DFT results

At the HISS level, CGe<sub>5</sub>SiSn [Cm, #8] shows a calculated VBM–CBM gap of 0.00 eV. According to HSE06, AuLuO<sub>2</sub> [P6<sub>3</sub>/mmc, #194] has a compression modulus of 130 GPa. At the PET-OMAD-S (machine-learned potential) level, B2NP [P3m1] shows an elastic modulus C<sub>44</sub> of 159.9 GPa, a polycrystalline Poisson's ratio ν (Hill average) of 0.198, a Vickers hardness (empirical model) of 24.77 GPa, a speed of sound (longitudinal, polycrystalline) of 11.69 km/s, a v<sub>t</sub> (polycrystal) of 7.174 km/s and a Θ<sub>D</sub> (elastic) of 1147 K. At the evGW@r2SCAN level, half-Heusler GePtTi [F-43m, #216] shows a calculated lowest direct bandgap of 2.365 eV. According to r2SCAN, TaNbPt2Pd8 [C2/m] (+4.5% uniaxial strain along [100]) (remark: without LO-TO splitting) has an ω<sub>max</sub>(Γ) of 206 1/cm. At the BEEF-vdW level, Ag<sub>5</sub>Ge [C2/m, #12] shows an E<sub>form</sub> of 0.07 eV per atom. According to PBEsol, AlMoTi<sub>2</sub> [Fm-3m, #225] (on the lattice of MoMn2Al) has a calculated VBM–CBM gap of 0.00 eV. At the HSE06 level, ZnTe [P6422] shows a calculated VBM–CBM gap of 1.34 eV. Experiment gives ZnTe (F-43m) a band gap of 2.26 eV. At the r2SCAN level, CGe<sub>3</sub> [P3m1, #156] (-0.8% biaxial strain in the (10-10) plane) shows a near-Fermi-level density of states (DOS, window half-width ≈ 0.2 eV) of 0.137 states/eV per atom, a direction-averaged Drude plasma frequency of 2.316 eV, a ⟨ρλ⟩ (orientational average) of 49.95 10⁻¹⁶ Ω m², an E(ε) − E(0) of 1.602 meV/atom, a direction-averaged in-plane stress σ<sub>ip</sub> (positive for tension) of -1.895 GPa and an average band velocity magnitude at E<sub>F</sub> of 4.040 10⁵ m/s. According to SevenNet-l3i5 (machine-learned potential), AgCoTe<sub>4</sub> [P2/m, #10] has a G<sub>VRH</sub> of 13.45 GPa, a Hill Young's modulus E<sub>H</sub> of 36.14 GPa, a polycrystalline Poisson's ratio ν (Hill average) of 0.343, a speed of sound (longitudinal, polycrystalline) of 2.775 km/s, a v<sub>t</sub> (polycrystal) of 1.355 km/s and a Θ<sub>D</sub> (elastic) of 153.8 K. At the PET-OMat-S (machine-learned potential) level, LaNiZnGa [R3m] shows a min. optical phonon freq. at Γ (imag. as negative) of 90.21 1/cm. According to optPBE-vdW, HfMgPtZn [F-43m, #216] (at 5 GPa) has a min. optical phonon freq. at Γ (imag. as negative) of 104.5 1/cm. At the PET-OMat-S+D3(BJ) (machine-learned potential) level, ordered Ba<sub>0.8</sub>Ca<sub>0.2</sub>Se [I4/mmm, #139] (remark: without LO-TO splitting) shows an ω<sub>max</sub>(Γ) of 199 1/cm. According to GFN1-xTB (tight binding), In4GaN5 [Imm2] has a min. optical phonon freq. at Γ (imag. as negative) of 63.37 1/cm. According to PET-OMAD-S (machine-learned potential), CN<sub>4</sub>Zr<sub>2</sub> [P-3m1, #164] has a volume per atom of 12.3 Å³/atom. At the SG4 level, MgHgZn3S5 [R3m] shows a calculated lowest direct bandgap of 0.982 eV. According to HSE12, VTe2 [P-3m1] has a magnetic moment per atom of 0.49 μB/atom. At the r2SCAN level, Ni3Sb [I4/mmm] shows a cell length a of 3.732 Å, a c of 7.215 Å, a volumetric mass density of 9.845 g/cm³ and an average nearest-neighbor distance of 2.595 Å. According to r2SCAN+D3(BJ), Cl<sub>4</sub>LiY [C2/m, #12] (remark: doubtful) has a harmonic mean of the directional hole effective masses of 1.857 m_e. At the MACE-MPA-0 (machine-learned potential) level, AuLa<sub>2</sub>LiO<sub>2</sub>Te<sub>2</sub> [P-4m2, #115] shows an E<sub>form</sub> of -2.15 eV per atom. At the PET-MAD-S 1.6 (machine-learned potential) level, F<sub>4</sub>PbSr [R-3m, #166] shows an elastic modulus C<sub>44</sub> of 30.01 GPa, a polycrystalline Poisson's ratio ν (Hill average) of 0.323, a speed of sound (longitudinal, polycrystalline) of 4.323 km/s, a v<sub>t</sub> (polycrystal) of 2.213 km/s and a Θ<sub>D</sub> (elastic) of 288.2 K. According to HSE06, HfMoSn [I4/mmm, #139] has a calculated VBM–CBM gap of 0.00 eV. At the r2SCAN+D3(BJ)-ATM level, CuCNS [P63mc] (-1% biaxial strain in the (10-10) plane) shows an orientationally averaged electronic relative permittivity ε<sub>r</sub>,∞ of 4.607 and an orientationally averaged refractive index in the long-wavelength limit of 2.147. According to HSE06, Ba4Pb2BiAsSb2 [Pm] has a calculated lowest direct bandgap of 0.580 eV and a harmonic mean of the directional hole effective masses of 0.424 m_e. According to SOGGA, As<sub>3</sub>Cd<sub>2</sub>PSn<sub>2</sub> [C2, #5] has an E<sub>form</sub> of -0.05 eV per atom. According to TM, ε-Ag<sub>3</sub>Sn [Pmmn, #59] (+0.75% uniaxial strain along [010]) has a near-Fermi-level density of states (DOS, window half-width ≈ 0.2 eV) of 0.249 states/eV per atom. At the AM05 level, Ga4PAsSb2 [Pmm2] shows a volume per atom of 25.4 Å³/atom. According to B3LYP, I<sub>2</sub>O<sub>2</sub>Pb<sub>2</sub>Zn [C2/m, #12] has a calculated VBM–CBM gap of 3.55 eV. According to r2SCAN, L12 NbRh<sub>3</sub> (-3% biaxial strain in the (111) plane, other dimensions held) has a near-Fermi-level density of states (DOS, window half-width ≈ 0.2 eV) of 0.483 states/eV per atom, an average band velocity magnitude at E<sub>F</sub> of 5.913 10⁵ m/s and a direction-averaged in-plane stress σ<sub>ip</sub> (positive for tension) of -24.46 GPa. At the PBEsol level, Cl<sub>4</sub>In<sub>2</sub>RbTl [P2/m, #10] (+3.6% biaxial strain in the (010) plane) shows a volume per atom of 33.2 Å³/atom. At the LDA level, CuInMg<sub>2</sub> [Cmmm, #65] shows a min. optical phonon freq. at Γ (imag. as negative) of -62.29 1/cm. According to PBEsol, Cd<sub>4</sub>MgS<sub>6</sub>Zn [P3m1, #156] has a static k value of 9.0.